First-principles data

| formula | space group | case | functional | remark | result | experiment |
|---|---|---|---|---|---|---|
| AgAuIn₂Ni | #156 | - | DFT-LDA | - | heat of formation -0.04 eV atom⁻¹ | - |
| MgScPt2Ga2 | P-3m1 | - | GGA-PBEsol | - | C33 135.2 GPa; C44 34.70 GPa; intraband plasma frequency ωp (isotropic average) 6.143 eV; basal-plane Drude plasma energy ħω_p 6.169 eV; bare c-axis plasma frequency ωp,c 6.091 eV; directionally averaged resistivity–mean free path product 10.09 10⁻¹⁶ Ω m² | - |
| AsFe₃Pt₃Sb₂ | #174 | - | PBEsol+SOC | - | net spin moment 0.91 μB per atom | - |
| CsCuTe | #187 | - | evGW0@r2SCAN | - | calculated minimum vertical band gap 1.441 eV | - |
| As₄CuZr₂ | #115 | ε_biax = +0.75% in the (001) plane | HSE | - | DOS near EF (about ±0.2 eV) 0.166 states/eV per atom; strain energy 1.317 meV/atom; average in-plane stress (σxx + σyy)/2 (tensile > 0) 1.516 GPa | - |
| C₂CoLu | #38 | strained +1.5% in shear between [001] and [010] | r2SCAN+SOC | - | DOS near EF (about ±0.2 eV) 0.360 states/eV per atom; strain energy 1.188 meV/atom; shear stress 2.264 GPa | - |
| In2Al3As2Sb3 | R3m | -4.5% biaxial strain in the (0001) plane | HSE | without LO-TO splitting | highest Γ-point phonon frequency 380 1/cm | - |
| MnO₆SnSr₂ | #87 | ε_biax = -1.2% in the (001) plane | DD-r2SCANH | - | calculated band-gap energy 2.54 eV | - |
| AcLuNa₂Te₄ | #10 | - | MACE-MPA-0+D3(BJ) (machine-learned potential) | - | frequency of the lowest Γ-point optical mode (negative values denote imaginary frequencies) 39.20 1/cm | - |
| Ga₂PdPtTi₂ | #187 | at 16 gigapascals | r2SCAN-L | - | DOS near EF (about ±0.2 eV) 0.567 states/eV per atom | - |
| GaIO₆Pb | #149 | ε_biax = +0.5% in the (0001) plane | SCAN | - | strain energy 0.466 meV/atom; average in-plane stress (σxx + σyy)/2 (tensile > 0) 1.396 GPa | - |
| Na₂NiPd₂ | #12 | - | SOGGA | - | V/N 18.9 A^3/atom | - |
| Be₃Se₄Zn | #215 | at 2.5 gigapascals | HSE | - | V/N 17.9 A^3/atom | - |
| NbS₄Sc | #13 | - | vdW-DF2 | - | harmonic mean of the directional hole effective masses 0.298 mₑ | - |
| CuMgYZn | #216 | - | HSE | - | calculated band-gap energy 0.00 eV | - |
| CdIn2SiO6 | R3 | - | WC | doubtful: it includes the strain energy of another functional's geometry | heat of formation -1.79 eV atom⁻¹ | - |
| CrNY₂ | #166 | ε_biax = -1.5% in the (0001) plane | HSE | - | calculated band-gap energy 0.00 eV | - |
| Sr2PbO4-type Cd₂O₄Sn | - | ε_biax = +1.2% in the (100) plane | HSE | - | longest Cd–neighbour distance in the first coordination sphere 2.508 Å; strain perpendicular to the (100) plane -0.979 % | - |
| InGaP2 | P3m1 | - | HSE | - | calculated band-gap energy 1.49 eV | InGaP2 (alloy, F-43m): band gap = 1.9 eV (295 K) |
| CGaOY | #186 | - | r²SCAN | without LO-TO splitting | highest Γ-point phonon frequency 662 1/cm | - |
| B₂C₈HgN₈ | #164 | - | HSE06+D3(BJ) | - | me* 1.36 mₑ | - |
| CuLaNiY | #38 | - | r²SCAN | - | electron-phonon resistivity at 300 K 58.2 uOhm cm | - |
| CsSeTeY | #160 | - | GGA-PBEsol | - | C33 68.23 GPa; C44 19.79 GPa; Poisson's ratio from the Hill-averaged bulk and shear moduli 0.260; longitudinal wave velocity of the polycrystalline aggregate 3.385 km/s; transverse sound velocity vt of the polycrystalline aggregate 1.928 km/s; Debye characteristic temperature from elastic data 196.1 K | - |
| Mo3W2Ru | P4/mmm | on the lattice of Ta3W2Ru | TPSS | - | DOS near EF (about ±0.2 eV) 1.018 states/eV per atom | - |